Simulation summary

Compound & Space group & Case & Method & Calculated electronic band gap [eV] & observed \\
\hline
Ga$_{3}$P$_{2}$N & Cmc2$_{1}$ & - & PW91 & 1.61 & - \\
zinc blende CdTe & - & (110) surface, thickness t = 4.6 Å & HSE06@PBE & 2.70 & bulk CdTe (F-43m): band gap = 1.51 eV (single crystal, 300 K, optical absorption) \\
SnSi3Ge2N8 & Pm & - & HSE06@PBE & 4.01 & - \\
Sc$_{2}$F$_{3}$Br$_{3}$ & R3 & - & DFT (LDA) & 2.91 & - \\
SiGe$_{2}$N$_{4}$ & P2$_{1}$/m & (010) surface, thickness t = 6.0 Å & PBE0@PBE & 3.44 & - \\
Ba$_{3}$SrTe$_{4}$ & Pm-3m & - & DFT-PBEsol & 1.44 & - \\
Na$_{3}$Li$_{5}$Se$_{4}$ & P-43m & - & DFT-PBE & 2.66 & - \\
YAl$_{3}$N$_{4}$ & P3m1 & (11-20) surface, thickness t = 6.5 Å & hybrid DFT (HSE06) & 3.18 & - \\